{"compound": "europium indium phosphide Eu3In2P4", "space_group": "#58", "measured": "a = 6.699, b = 16.097, c = 4.271 Å (90 K, diffraction, on the paper's own axes)", "method": "vdW-DF3-opt2", "length of lattice vector a [Å]": 6.439, "unit-cell edge length b [Å]": 15.867, "unit cell dimension c [Å]": 4.287}